DFT results

We ran HSE06 on InNaRb2I4 (P2/m) and found that its calculated band gap is 3.47 eV. When Mg2Cd3S3Se2 (R3m) (+3% biaxial strain in the (0001) plane) is calculated with HSE03, the calculated band gap is 1.78 eV. We ran LAK on CsTlPb2Cl6 (R3) and found that its calculated band gap is 3.39 eV. We ran HISS on Ru4Mo3Nb (P-6m2) and found that its calculated band gap is 0.00 eV. When Sc3Al2N5 (R-3m) (+3% biaxial strain in the (0001) plane) is calculated with GW (G0W0 from r²SCAN), the calculated band gap is 1.65 eV. We ran HSE06 on tantalum disilicide (P4/nmm) and found that its calculated band gap is 0.00 eV. Measurements on TaSi2 (P6222) find a band gap of 0 eV (a metal, no gap). We ran GW (G0W0 from r²SCAN) on RbGeH3 (R3m) and found that its calculated band gap is 3.28 eV. When AlGaN2 (P4/nmm) (at p = 8 GPa) is calculated with DD-RSH-CAM, the calculated band gap is 4.30 eV. We ran GW (G0W0 from HSE06) on SiBr2Cl (C2/m) (at p = 2 GPa) and found that its calculated band gap is 6.85 eV. We ran HSE06 on AlYGe (P-6m2) and found that its calculated band gap is 0.00 eV. We ran LDA on InSrF6 (Fm-3m) and found that its calculated band gap is 0.00 eV. We ran PBEsol+D3(BJ) on barium trisulfide (Aea2) and found that its calculated band gap is 0.86 eV. In experiments on BaS3 (P-421m), the band gap is 2.6 eV (film, 295 K, optical transmission).